{"formula": "Cd2Zn2TeSe3", "sg": "C2", "xc": "HSE06+D3", "theoretical band-gap energy [eV]": 1.85}
{"formula": "half-Heusler ZrIrAs", "sg": "F-43m", "xc": "r²SCANh", "theoretical band-gap energy [eV]": 1.20}
{"formula": "Sr2HfS4", "sg": "Pbam", "xc": "HSE06", "theoretical band-gap energy [eV]": 2.44}
{"formula": "Ag7CuB24O40", "sg": "P1", "xc": "r²SCANh", "theoretical band-gap energy [eV]": 2.31}
{"formula": "gamma-In2Se3", "xc": "r²SCAN+rVV10", "theoretical band-gap energy [eV]": 1.50, "experiment": "band gap 1.81 eV (γ)"}
{"formula": "RuGe", "sg": "P213", "xc": "HSE06+D3", "theoretical band-gap energy [eV]": 0.61, "experiment": "band gap 0.15 eV (B20 cubic, ceramic, electrical resistivity)"}
{"formula": "stannite Cu2MgSnS4", "xc": "r²SCANh", "theoretical band-gap energy [eV]": 1.37, "experiment": "band gap 1.6 eV"}
{"formula": "TmCrO4", "sg": "I41/amd", "xc": "HSE06", "remark": "4f levels left out", "theoretical band-gap energy [eV]": 1.94}
{"formula": "Be31NiO32", "sg": "Fmm2", "xc": "HSE06", "theoretical band-gap energy [eV]": 4.62}
{"formula": "Bi3InSe6", "sg": "R3m", "xc": "r²SCAN+rVV10", "theoretical band-gap energy [eV]": 0.78, "experiment": "Bi1.5In0.5Se3 (alloy, R-3m): band gap 0.6 eV (film, optical)"}
{"formula": "Bi2SbSe3", "sg": "P-3m1", "xc": "r²SCAN+D4", "theoretical band-gap energy [eV]": 0.00}
{"formula": "cubic Na3PSe4", "xc": "DD-r²SCANH with spin-orbit coupling", "theoretical band-gap energy [eV]": 2.61}
{"formula": "CsUO3F", "sg": "P21/m", "xc": "HSE06", "theoretical band-gap energy [eV]": 4.00}
{"formula": "Cu20CrO12(AsO4)7", "sg": "P1", "xc": "r²SCAN+U", "theoretical band-gap energy [eV]": 0.88}
{"formula": "orthorhombic LiInSe2", "xc": "G0W0 with spin-orbit coupling", "theoretical band-gap energy [eV]": 3.06, "experiment": "band gap 2.86 eV"}
{"formula": "Cd2GeS4", "sg": "I-42m", "xc": "r2SCAN", "theoretical band-gap energy [eV]": 2.41}
{"formula": "alpha-LiGaO2", "sg": "R-3m", "xc": "HSE06", "theoretical band-gap energy [eV]": 5.88, "experiment": "LiGaO2 (orthorhombic, Pna21): band gap 5.6 eV"}
{"formula": "KPbF5", "sg": "C2/c", "xc": "HSE06", "theoretical band-gap energy [eV]": 5.03}
{"formula": "Ti3B3N", "sg": "Cmcm", "xc": "HSE06", "theoretical band-gap energy [eV]": 0.00}
{"formula": "KLuMgSe3", "sg": "Cmcm", "xc": "HSE06", "theoretical band-gap energy [eV]": 3.39}
{"formula": "Np2NiIr3", "sg": "R-3m", "xc": "r2SCAN", "theoretical band-gap energy [eV]": 0.00}
{"formula": "scheelite-type YCrO4", "xc": "HSE06", "theoretical band-gap energy [eV]": 1.91}
{"formula": "MgHgCd2Te4", "sg": "I-42m", "xc": "HSE06", "theoretical band-gap energy [eV]": 1.60}
{"formula": "Y2ZrO5", "sg": "Cmc21", "xc": "an optimally tuned hybrid with spin-orbit coupling", "theoretical band-gap energy [eV]": 7.12}
{"formula": "OsAsSe", "sg": "P21/c", "case": "start: r²SCAN", "xc": "GW (G0W0 from r²SCAN)", "theoretical band-gap energy [eV]": 1.32}
{"formula": "Te17Se12", "sg": "P1", "xc": "G0W0 with spin-orbit coupling", "theoretical band-gap energy [eV]": 0.96}
{"formula": "PbMg15Te8S8", "sg": "C2", "xc": "HSEsol", "theoretical band-gap energy [eV]": 2.47}
{"formula": "LiCu7Ge8O8N8", "sg": "Cm", "xc": "r²SCANh", "theoretical band-gap energy [eV]": 2.18}
{"formula": "BaMg2In6O12", "sg": "P-6", "xc": "HSE06", "theoretical band-gap energy [eV]": 3.37}
{"formula": "ErMnNi4", "sg": "F-43m", "xc": "r2SCAN", "remark": "4f levels left out", "theoretical band-gap energy [eV]": 0.00}
{"formula": "NbOBr2Cl", "sg": "C2", "xc": "evGW0", "theoretical band-gap energy [eV]": 4.36}
{"formula": "BaLa2ZnO5", "sg": "I4/mcm", "xc": "HSE06", "theoretical band-gap energy [eV]": 4.63, "experiment": "optical gap 4.7 eV (roughly, from a Tauc plot for an indirect gap, at an unstated temperature, by diffuse reflectance, on a powder)"}